crystal & space group & case & method & remark & result & experiment \\
\hline
tetragonal Rh₂HgGa intermetallic & P4₂/mmc, no. 131 & - & SevenNet-0 (machine-learned potential) & without LO-TO splitting & maximum zone-center phonon frequency (no LO-TO splitting) 209 cm⁻¹ & - \\
orthorhombic CSe₂ & Cmce, no. 64 & at 4 gigapascals & DFT (LDA) & - & bulk modulus B0 31 GPa & - \\
orthorhombic Ti₂CrCN₂ & Fmm2, no. 42 & at 8 gigapascals & OFR2 & - & magnetic moment 0.0 μB per atom & - \\
monoclinic CaGe₂O₅ & - & at 4 gigapascals & MVS & - & theoretical Eg (direct) 4.092 eV & - \\
AlB2-type MoB₂ & - & - & rev-vdW-DF2 & - & Debye temperature derived from elastic moduli 764.7 K & MoB2 (phase not stated): Debye temperature = 534 K (calorimetric, low temperature, acoustic modes only convention, low-temperature heat capacity) \\
monoclinic Mo₂Re₂S₅TeSe₂ & Pm, no. 6 & ε_[100] = +1%, uniaxial & HSE06+D3(BJ) & - & theoretical electronic band gap 0.0 eV & - \\
monoclinic Ag₂CdGeS₃Te & Pm, no. 6 & - & DFT-PBEsol & - & total energy with respect to the Cm-ordered phase 4.152 meV/atom & - \\
cubic SiC₂N₄ & Pn3̄m, no. 224 & - & DFT-r2SCAN & doubtful & hole effective mass mh* harmonically averaged over directions 0.866 mₑ & - \\
monoclinic BaSiS₃ & C2/m, no. 12 & - & DFT-PBEsol & - & formation enthalpy -1.4 eV per atom & - \\
LaC2 & Fm-3m & - & DFT-HSE06 & - & density of states within about 0.2 eV of the Fermi energy 0.715 states/eV per atom; average vF 6.371 10⁵ m/s & - \\
cubic indium sulfide (InS) & F4̄3m, no. 216 & at 1.5 gigapascals & MACE-MPA-0 (machine-learned potential) & - & relative enthalpy ΔH vs. the I4/mmm polymorph 247.3 meV/atom & - \\
tetragonal VGeO₄ & I4̄, no. 82 & - & DFT-r2SCAN & - & bulk modulus B0 18 GPa & - \\
wurtzite ZnSe & - & ε_[11̄00] = -1.5%, uniaxial & DFT-HSE06 & - & theoretical Eg (direct) 2.335 eV; hole effective mass mh* harmonically averaged over directions 0.372 mₑ; E_strained − E_unstrained 1.269 meV/atom; uniaxial stress (tension positive) -1.159 GPa & unstrained ZnSe (phase not stated): hole mass = 0.6 m_e (300 K, zincblende and wurtzite not distinguished); unstrained ZnSe (wurtzite, P63mc): band gap = 2.8 eV (0 K, direct) \\
monoclinic beryllium mercury selenide (Be₂HgSe₃) & Cc, no. 9 & - & DFT-r2SCAN & - & average electron effective mass 0.21 mₑ & - \\
orthorhombic AgAlO₂ & - & biaxial ε∥ = +0.5%, (001) plane & GLLB-SC & - & theoretical electronic band gap 2.4 eV & unstrained AgAlO2 (orthorhombic β, Pna21): band gap = 2.95 eV \\
CuGaSi2O6 & R3 & at 20 GPa & PET-OMat-S (machine-learned potential) & - & average volume per atom 8 Å^3/atom & - \\
tetragonal Gd₂AgZn intermetallic & P4/mmm, no. 123 & biaxial ε∥ = -2%, (001) plane & DFT-PBEsol & - & density of states within about 0.2 eV of the Fermi energy 0.914 states/eV per atom; average vF 2.730 10⁵ m/s; spin polarization ratio near the Fermi energy 11.99 %; largest atomic spin magnetic moment 7.123 Bohr magnetons; E_strained − E_unstrained 4.721 meV/atom; avg. in-plane stress (+ = tension) -1.520 GPa & - \\
reidite (ZrSiO₄) & - & at 16 gigapascals & DFT-r2SCAN & - & average volume per atom 9 Å^3/atom & ZrSiO4 (I41/a) at ambient pressure: volume = 10.09 Å³/atom (diffraction) \\
orthorhombic Pt₂Ag intermetallic & Cmmm, no. 65 & - & SevenNet-0 (machine-learned potential) & - & total energy with respect to the I4/mmm-ordered phase -12.65 meV/atom & - \\
monoclinic Ge₃Sn₂Se₂Te₃ & C2/m, no. 12 & - & DFT-PBEsol & without LO-TO splitting & maximum zone-center phonon frequency (no LO-TO splitting) 147 cm⁻¹ & - \\
trigonal MgCu₇S₅Se₃ & P3m1, no. 156 & biaxial ε∥ = +1.5%, (0001) plane & DFT-HSE06 & - & density of states within about 0.4 eV of the Fermi energy 0.617 states/eV per atom & - \\
orthorhombic La₂SbSe & Imma, no. 74 & - & MACE-MPA-0 (machine-learned potential) & - & average volume per atom 32 Å^3/atom & - \\
tetragonal Mn₄Co₅ intermetallic & I4/mmm, no. 139 & - & HSE03 & - & density of states within about 0.2 eV of the Fermi energy 0.245 states/eV per atom; spin polarization ratio near the Fermi energy -18.13 %; largest atomic spin magnetic moment 3.550 Bohr magnetons & - \\
orthorhombic BrI & Cmcm, no. 63 & initial space group Cmcm & DD-RSH-CAM & - & theoretical electronic band gap 1.8 eV & - \\